Simulation summary

Within r2SCAN+D3, gamma-Ni<sub>31</sub>Si<sub>12</sub> is found to have an elastic stiffness coefficient c<sub>33</sub> of 350 GPa, an elastic stiffness coefficient c<sub>44</sub> of 69.1 GPa and an elastic stiffness coefficient c<sub>66</sub> of 83.6 GPa.
Within AM05, orthorhombic AlO(OH) (Pmn2<sub>1</sub>, orthorhombic) is found to have a polycrystalline shear modulus G of 147 GPa, an E<sub>iso</sub> of 343 GPa, a polycrystalline Poisson's ratio ν of 0.165, an elastic stiffness coefficient c<sub>11</sub> of 410 GPa, an elastic stiffness coefficient c<sub>12</sub> of 71.2 GPa and an elastic stiffness coefficient c<sub>13</sub> of 90.9 GPa. In the lab, AlO(OH) (Pmn21) shows a shear modulus of 145.2 GPa (single crystal, Brillouin scattering).
Within PBE0, matlockite-type BiOI is found to have a ΔH<sub>f</sub> of -0.9 eV per atom.
rutile FeF<sub>2</sub> (P4<sub>2</sub>/mnm, tetragonal) was studied in PBE+D3 (remark: D3 may have made this false), where its polycrystalline shear modulus G equals 32.0 GPa, its E<sub>iso</sub> equals 86.7 GPa, its polycrystalline Poisson's ratio ν equals 0.356, its elastic stiffness coefficient c<sub>11</sub> equals 116 GPa, its elastic stiffness coefficient c<sub>12</sub> equals 90.1 GPa and its elastic stiffness coefficient c<sub>13</sub> equals 84.6 GPa. When FeF2 (P42/mnm) is measured, the C11 is 126.5 GPa (1.5 K), the C12 is 92.75 GPa (298 K) and the C13 is 93.04 GPa (1.5 K).
trigonal Ba<sub>5</sub>Nb<sub>4</sub>O<sub>15</sub> (P-3m1, trigonal) was studied in DFT (LDA), where its static dielectric constant κ equals 48. When Ba5Nb4O15 (P-3m1) is measured, the static permittivity is 39 (ceramic, at microwave frequency).
Within revPBE+D3, rock-salt EuTe (Fm-3m) is found to have a m<sub>spin</sub>(Eu) of 6.82 Bohr magnetons. Experiment gives EuTe (Fm-3m) an ordered moment of 6.94 μB (NaCl type, for Eu, extrapolated to 0 K).
Within revPBE, Ag2Mo2O7 (P-1) (remark: it relaxed far from the starting structure) is found to have a high-frequency relative permittivity of 2.59.
Within BLYP, rock-salt KBr (Fm-3m) is found to have a maximum phonon frequency at Γ with the non-analytical term correction of 145 1/cm and a long-wavelength LO phonon frequency ω<sub>LO</sub> of 145 1/cm. In the lab, it shows a zone-centre LO phonon of 166 cm⁻¹.
Within RPBE, zinc-blende ZnSe (F-43m) is found to have a static dielectric constant κ of 11. Experimentally, it has a static permittivity of 9.2 (zincblende).
orthorhombic LaGaO3 (Pnma) was studied in BLYP, where its a-axis length equals 5.675 Å, its lattice constant b equals 7.973 Å and its cell parameter along the c axis equals 5.618 Å. In experiments on it, a = 3.875 Å (perovskite, on the paper's own axes).
Within LAK, defect chalcopyrite CdGa<sub>2</sub>S<sub>4</sub> (single point on the r2SCAN geometry) is found to have a calculated min. direct gap of 3.11 eV. When it is measured, the smallest direct gap is 3.25 eV (thiogallate, 300 K, forbidden transition, optical).
hexagonal YCo<sub>3</sub>B<sub>2</sub> (P6/mmm, hexagonal) was studied in LAK, where its ΔH<sub>f</sub> equals -0.2 eV per atom.
Within RPBE, RhSb3 (Im-3) is found to have a cell volume per atom of 26 A^3/atom. Experiment gives it a volume of 24.59 Å³/atom (diffraction).
Within DFT-r2SCAN, triclinic BaZnP<sub>2</sub>O<sub>7</sub> (P-1, triclinic) is found to have a ΔH<sub>f</sub> of -2.6 eV per atom.
B2 RuGa was studied in PBE0, where its net spin moment equals 0.0 μB per atom.
Within RPBE, orthorhombic Ba<sub>2</sub>BiInS<sub>5</sub> (Cmc2<sub>1</sub>, orthorhombic) is found to have a cell volume per atom of 30 A^3/atom. As measured, it has a volume of 27.36 Å³/atom (293 K, diffraction).